compound; space group; case; measured; method; result
tetragonal In5AlP6; P-4m2; -; -; GFN1-xTB (tight binding); "elastic constant C44 34.76 GPa; Poisson's ratio (Hill average) 0.328; Vickers hardness (empirical estimate) 4.056 GPa; longitudinal speed of sound in a polycrystal 4.966 km/s; transverse speed of sound in a polycrystal 2.513 km/s; elastic Debye temperature 284.6 K"
monoclinic ZrTi3Ge4Si4; C2; -; -; GGA-PBE; calculated band gap 0.00 eV
GeBi2Se2Te2; -; sheet; -; DFT-LDA; mean in-plane Young's modulus of the sheet 84.40 N/m
trigonal InGaP2; P3m1; at 6 GPa; Ga0.5In0.5P (alloy, F-43m) at ambient pressure: band gap = 1.9 eV (298 K, direct, random alloy (disordered Ga/In)); PBE0@PBE; calculated band gap 2.21 eV
orthorhombic VWN2; Pmm2; -0.8% uniaxial strain along [001]; -; PET-OMat-S (machine-learned potential); "energy relative to the unstrained cell 1.076 meV/atom; uniaxial stress, positive in tension -4.479 GPa"
trigonal ZrSnS3Se; P3m1; at 6 GPa; -; DFT-LDA; volume 20.1 Å³ per atom
D019 Ti3Sn; P63/mmc; +1.5% shear strain between [11-20] and [0001]; -; GGA-PBEsol; "mean distance to the nearest neighbour 2.856 Å; shortest distance from Ti to its first shell of neighbours 2.840 Å; longest distance from Ti to its first shell of neighbours 2.967 Å"
MnP-type FeP; Pnma; -; a = 5.099, b = 3.251, c = 5.695 Å (diffraction, on the paper's own axes), density = 6.07 g/cm³ (MnP type, 298 K); GGA-PBEsol; "lattice constant a 5.103 Å; lattice constant b 3.008 Å; lattice constant c 5.716 Å; density 6.572 g/cm³; mean distance to the nearest neighbour 2.207 Å"
rhombohedral CuZnSn2O6; R3; -; -; r²SCAN; formation energy -1.48 eV per atom
cubic CsAu; Pm-3m; -1.5% uniaxial strain along [111]; unstrained CsAu (CsCl type, Pm-3m): optical gap = 2.6 eV (298 K); GGA-PBEsol; calculated band gap 0.68 eV
orthorhombic SiGe; Pmna; +1.5% shear strain between [100] and [010]; -; MACE-MPA-0 (machine-learned potential); lowest optical phonon at the zone centre (negative if imaginary) 87.24 cm⁻¹
tetragonal InGaY2N4; P-42m; -; -; PET-OMAD-S+D3(BJ) (machine-learned potential); formation energy -0.91 eV per atom